Computed values

Crystal & Symmetry & Case & measured & Method & Remark & Result \\
\hline
layered LiCoO2 & R-3m, No. 166 & - & - & LDA & the highest polar mode's & TO phonon wavenumber at the Brillouin zone centre 563 1/cm \\
NbS2Cl2 & C2/m & - & a = 6.278, b = 11.091, c = 6.693 Å (crystal structure determination, on the paper's own axes) & r²SCAN-L & - & length of lattice vector a 6.306 Å; length of lattice vector b 11.135 Å; unit cell dimension c 6.941 Å; beta 110.91 ° \\
antifluorite BBe$_2$ & - & - & bulk modulus = 124 GPa (298 K, adiabatic) & HSE06 & - & bulk modulus B 151 GPa \\
cubic perovskite F$_3$KNi & - & - & shear modulus = 45.6 GPa (cubic perovskite, 298 K, Hill average of measured single-crystal elastic constants, ultrasonic pulse), Poisson's ratio = 0.273 (perovskite, 298 K, Hill average of measured single-crystal constants, ultrasonic pulse) & revPBE & - & shear modulus of a randomly oriented polycrystal 34.9 GPa; E$_{iso}$ 88.7 GPa; isotropic Poisson ratio ν 0.271; elastic modulus C$_{11}$ 116 GPa; elastic modulus C$_{12}$ 38.6 GPa; elastic modulus C$_{13}$ 38.6 GPa \\
TbScO3 & Pnma & - & - & HSE06 & - & ΔH$_f$ -3.70 eV per atom \\
cubic Rh & #225 & - & a = 3.8 Å (cubic close packed, electrolytically deposited) & PBE & - & length of lattice vector a 3.830 Å \\
spinel Cr$_2$HgS$_4$ & - & - & - & HSE06 & - & ΔH$_f$ -0.86 eV per atom \\
tetragonal CeK$_2$O$_8$P$_2$ & #141 & - & volume = 15.86 Å³/atom (diffraction) & r²SCAN+D4 & - & mean atomic volume 15.9 Å3/atom \\
spinel Cr$_2$S$_4$Zn & #227 & - & saturation moment per atom = 0.8571 μB (single crystal, in a saturating field, 1.5 K, pulsed-field magnetisation) & LAK & - & net magnetization 0.86 μB per atom \\
wurtzite GaN & #186 & - & C33 = 398 GPa (wurtzite), C44 = 105 GPa (wurtzite), C66 = 118 GPa (wurtzite, single crystal, GaN substrate) & optB86b-vdW & - & elastic modulus C$_{33}$ 367 GPa; elastic modulus C$_{44}$ 89.3 GPa; elastic modulus C$_{66}$ 106 GPa \\
orthorhombic BaGd$_2$ZnO$_5$ (barium gadolinium zinc oxide) & #62 & - & - & PBEsol & - & computed min. direct gap 2.75 eV \\
orthorhombic SbZn & #61 & - & bulk modulus = 54.75 GPa (single crystal, 300 K, Hill average of ultrasonic elastic constants) & r²SCAN+D4 & - & bulk modulus B 58 GPa \\
cattierite (CoS$_2$) & - & - & formation enthalpy = -0.529 eV per atom & r²SCAN-L & - & ΔH$_f$ -0.46 eV per atom \\
rock-salt CaO & Fm-3m & on the r2SCAN structure & electronic permittivity = 3.28 (square of refractive index) & r²SCAN with independent particles and r²SCAN's gap & - & high-frequency dielectric constant ε$_∞$ 3.56 \\
kagome-staircase Ni$_3$O$_8$V$_2$ & - & - & - & r²SCAN & - & elastic modulus C$_{33}$ 247 GPa; elastic modulus C$_{66}$ 70.0 GPa \\
KAg2SbS4 & I-42m & on the r2SCAN+rVV10 structure & - & DD-RSH-CAM with spin-orbit coupling & - & computed E$_{gap}$ 1.87 eV \\
wolframite-type InNbO$_4$ & - & - & - & HSEsol & - & shear modulus of a randomly oriented polycrystal 73.2 GPa; E$_{iso}$ 195 GPa; isotropic Poisson ratio ν 0.334; elastic modulus C$_{11}$ 288 GPa; elastic modulus C$_{12}$ 164 GPa; elastic modulus C$_{13}$ 166 GPa \\
β-brass (CuZn) & Pm-3m & - & formation enthalpy = -23.45 kJ/mol (β′, 298 K) & HSE06 & - & ΔH$_f$ -0.12 eV per atom \\
A15 V3Ir & Pm-3n & - & - & HSE06+D3 & - & ΔH$_f$ -0.62 eV per atom \\
orthorhombic Ba$_5$In$_4$S$_7$Te$_4$ & #44 & - & volume = 31.43 Å³/atom (293 K, diffraction) & revPBE+D3 & - & mean atomic volume 30.9 Å3/atom \\
B2 AgMg & - & - & volume = 16.85 Å³/atom (diffraction) & BEEF-vdW & - & mean atomic volume 19.1 Å3/atom \\
alpha-TeO2 & P41212 & - & optical gap = 3.69 eV (from a Tauc plot for an indirect gap, at room temperature, by diffuse reflectance, on a powder) & HSEsol & - & computed E$_{gap}$ 4.17 eV \\
C15 Co$_2$Hf & #227 & - & formation enthalpy = -118.2 kJ/mol, or -0.4084 eV/atom (298 K, direct synthesis calorimetry) & PET-OMat (a learned potential that was trained on PBE), at its own relaxed structure and not DFT's & - & ΔH$_f$ -0.38 eV per atom \\
wurtz-kesterite Li$_2$Se$_4$SnZn & - & on the r2SCAN structure & band gap = 2.0 eV (monoclinic) & G0W0@r²SCAN & - & computed min. direct gap 3.11 eV \\